Simulation summary

We ran SevenNet-0 (machine-learned potential) on 15R-ZnS (+1% [11̄00] uniaxial strain) and found that its V/N is 20.3 Å³ per atom. Experimentally, unstrained ZnS (15-layer polytype, R3m) has a volume of 19.85 Å³/atom (diffraction). When LiMnF3 (Pm-3m) is calculated with PET-OMat-S (machine-learned potential), the V/N is 14.6 Å³ per atom. We ran BLYP on ordered Ta₀.₅Nb₀.₅N (P3m1, trigonal) (under an applied pressure of 10 GPa) and found that its V/N is 13.1 Å³ per atom. When Nb₃Ta₃PtAl (R3, rhombohedral) (ε_biax = +2.25% in the (0001) plane) is calculated with PET-OMAD-S (machine-learned potential), the V/N is 17.3 Å³ per atom. We ran GGA-PBE on half-Heusler LuPtBi (F-43m) and found that its V/N is 24.8 Å³ per atom. When rock-salt CaO is calculated with PW91, the V/N is 14.1 Å³ per atom. Measurements on it find a volume of 13.97 Å³/atom (293 K, diffraction). We ran SevenNet-0 (machine-learned potential) on ordered Ga₀.₆Al₀.₄As (R3m, rhombohedral) and found that its V/N is 23.7 Å³ per atom. We ran SevenNet-l3i5 (machine-learned potential) on ordered W₀.₅Mo₀.₅GeSi (Cm, monoclinic) (ε_biax = -2% in the (010) plane) and found that its V/N is 14.3 Å³ per atom.